Computed values

According to r2SCAN meta-GGA, hexagonal diamond Si [P63/mmc] has a lowest zone-centre optic mode frequency (negative when imaginary) of 110.6 cm⁻¹.

At the MACE-MPA-0 (machine-learned potential) level, MgZnSe2 [P3m1, #156] (+1% uniaxial strain along [1-100], other dimensions held) shows an elastic strain energy of 0.624 meV/atom and a uniaxial stress σ (positive in tension) of 0.778 GPa.

In experiments on BaTiO3 (P4mm), the smallest direct gap is 3.05 eV (298 K, optical absorption). According to HSE06 hybrid DFT, tetragonal perovskite barium titanate has a calculated direct band gap of 3.673 eV.

According to DFT (PBE), TaWCN [Cm, #8] has a mass per unit volume of 15.03 g/cm³, a mean nearest-neighbour (NN) spacing of 2.192 Å, a lattice parameter a of 7.672 Å, a lattice constant b of 2.944 Å, a cell length c of 5.105 Å and a β (conventional cell) of 131.5 °.

According to DFT (PBEsol), a sheet of KI has a formation enthalpy of -1.6 eV per atom.

According to vdW-DF-cx, Cu2AsF [P-4m2] has a C44 of -3.43 GPa.

When Te (P3121) is measured, the volume is 33.94 Å³/atom (diffraction). At the PBE+D3(BJ) level, tellurium [Pm-3m, #221] (started as R-3m) shows a volume of 31 A^3/atom.

At the GW (G0W0 from PBE) level, RbSrLaTeO6 [F-43m, #216] shows a calculated band-gap energy of 5.1 eV.

According to PBE+D3(BJ), AlB5N5P [Cm, #8] (+1.5% shear strain between [100] and [010]) has a mean nearest-neighbour (NN) spacing of 1.517 Å, a smallest first-neighbour distance of nitrogen of 1.430 Å and a first-shell N bond distance (max.) of 1.475 Å.

According to PET-OMat-S (machine-learned potential), In2AlSb3 [I-4m2] (+0.5% biaxial strain in the (001) plane) has a volume of 34 A^3/atom.

At the DFT-LDA level, Fe2GaAs [P21] (+2% biaxial strain in the (001) plane, other dimensions held) shows a mean nearest-neighbour (NN) spacing of 2.323 Å, a smallest first-neighbour distance of gallium of 2.392 Å and a first-shell Ga bond distance (max.) of 2.898 Å.

At the SevenNet-0 (machine-learned potential) level, Al3SbAs2 [P3m1, #156] (on the lattice of Ga3SbAs2) shows a Voigt–Reuss–Hill shear modulus of 24.19 GPa, a VRH Young's modulus of 63.57 GPa, a C11 of 91.31 GPa, a C12 of 39.96 GPa, a C13 of 37.33 GPa and a C33 of 101.4 GPa.

Experiment gives SbI3 (R-3) a band gap of 2.2 eV. At the MS2 level, rhombohedral antimony triiodide [R-3, #148] shows a calculated band-gap energy of 2.1 eV.

At the PBE+D3 level, CsRbBr2 [R-3m, #166] shows a C33 of 15.35 GPa, a C44 of 8.29 GPa, a ν_VRH of 0.272, a longitudinal sound speed in the polycrystalline material of 2.326 km/s, a transverse wave speed c_T in a polycrystalline solid of 1.302 km/s and a θ_D from elastic constants of 118.6 K.

According to DFT (PBEsol), ScGaAlN3 [P3m1, #156] has a formation enthalpy of -1.1 eV per atom.

According to DFT (PBE), CsNaHI [P4mm] (remark: without LO-TO splitting) has a highest phonon wavenumber at q = 0 (without LO–TO splitting) of 760 cm⁻¹.

According to MACE-MPA-0 (machine-learned potential), Cu2H2OS [Pm, #6] (+0.8% biaxial strain in the (001) plane) has a volume of 12 A^3/atom.

According to PBE+D3(BJ), WSSe [P-3m1, #164] has a volume of 19 A^3/atom.

According to PBE+D4, CsAuCuCl3 [Ama2] has a volume of 29 A^3/atom.

According to r2SCAN meta-GGA, chalcopyrite cadmium silicon arsenide [I-42d, #122] has a volume of 24 A^3/atom.

At the MACE-MPA-0 (machine-learned potential) level, GeSi3O8 [C2] (+1.6% uniaxial strain along [010]) shows a volume of 16 A^3/atom.

At the DFT (PBE) level, Zr2Ti3N5 [R-3m, #166] (at 3 GPa) shows a mean density of states in a window of roughly ±0.2 eV centred on E_F of 0.388 states/eV per atom.

According to DFT (PBE), Cd4SSeTe2 [P4/mmm, #123] has a mean density of states in a window of roughly ±0.2 eV centred on E_F of 0.273 states/eV per atom.

According to DFT (PBE), calcite-type aluminum orthoborate [R-3c, #167] has a Voigt–Reuss–Hill shear modulus of 134.5 GPa, a VRH Young's modulus of 330.4 GPa, a C11 of 477.1 GPa, a C12 of 138.7 GPa and a C13 of 82.37 GPa.

At the DFT (PBEsol) level, TaMnGe4 [C2/m, #12] (-1.2% uniaxial strain along [010]) shows a first-shell Mn bond distance (max.) of 2.844 Å and an avg. transverse strain ε_T of 0.376 %.

According to r2SCAN meta-GGA, TaZrC2 [R-3m, #166] has a calculated band-gap energy of 0.0 eV.

According to r2SCAN meta-GGA, AgAuCuSn [P3m1, #156] has a mean density of states in a window of roughly ±0.2 eV centred on E_F of 0.372 states/eV per atom and a mean Fermi velocity ⟨v_F⟩ of 9.474 10⁵ m/s.

According to DFT-LDA, antiperovskite Co3InN (spins ferromagnetic) has a calculated band-gap energy of 0.0 eV.

In the lab, TiC (Fm-3m) shows a bulk modulus of 242 GPa (cubic, polycrystal, 293 K). According to DFT (PBEsol), rock-salt TiC [Fm-3m] has a bulk modulus B of 267 GPa.

At the DFT (PBEsol) level, LiCuO2 [R-3m] (remark: not the ground state) shows a formation enthalpy of -1.1 eV per atom.

At the PET-OMat-S (machine-learned potential) level, HfWN2 [P3m1] shows a volume of 13 A^3/atom.

According to r2SCAN meta-GGA, tetratantalum hafnium pentacarbide [Immm, #71] (-0.5% uniaxial strain along [001]) has a volume of 11 A^3/atom.